First-principles data

Au₅Mn (space group Cmmm, no. 65); GGA-PBEsol; calculated band gap: 0.00 eV
2H-tantalum disulfide (space group P6₃/mmc, no. 194), +3% uniaxial deformation along [112̄0], cell otherwise fixed; BEEF-vdW (remark: without LO-TO splitting); top optical phonon: 382 cm-1; vs experiment: unstrained TaS2 (2H, P63/mmc): highest zone-centre phonon 404 cm⁻¹ (single crystal, 300 K, Raman spectroscopy)
Zn2RuGa3 (space group R-3m); DFT-LDA; density of states within about 0.2 eV of the Fermi level: 0.240 states/eV per atom
Fe₂MnGd₂ (space group Immm, no. 71), P = 7.5 GPa; PET-OMat-S (machine-learned potential); lowest optical phonon at the zone centre (negative if imaginary): 99.95 cm⁻¹
RuPdGa2 (space group P4/mmm); DFT-LDA; density of states within about 0.2 eV of the Fermi level: 0.362 states/eV per atom
VNb₂CN₂ (space group Cm, no. 8); PET-OMat-S (machine-learned potential); shear modulus (Hill average): 194.0 GPa; Young's modulus (Hill average): 480.3 GPa; Poisson's ratio (Hill average): 0.238; longitudinal speed of sound in a polycrystal: 8.803 km/s; transverse speed of sound in a polycrystal: 5.164 km/s; elastic Debye temperature: 777.7 K
In₇P₆As (space group R3m, no. 160); GGA-PBEsol; bulk modulus: 65 GPa
ordered HfS₀.₂₅Se₁.₇₅ (space group P3m1, no. 156); r²SCAN; mean electron mass: 0.50 m_e
LiCuSe (space group F-43m); HSE; volume: 16.7 Å³/atom
InGa4P5 (space group I-4m2); PET-OMat-S (machine-learned potential); volume: 21.9 Å³/atom
Rb2Li2SSe (space group P4mm); r²SCAN; calculated smallest direct gap: 3.251 eV
Mg₂Na₂Si₂O₇ (space group P3̄1m, no. 162); GGA-PBEsol; volume: 10.7 Å³/atom
YSH (space group P6̄m2, no. 187); HSE; calculated band gap: 2.50 eV
CdHg₃SSe₃ (space group R3m, no. 160); GGA-PBEsol; volume: 22.0 Å³/atom
SnBeLi₂Se₄ (space group I4̄, no. 82); r²SCAN; energy of formation: -0.97 eV/atom
SnPbSeS (space group C2/m, no. 12); HSE; volume: 26.9 Å³/atom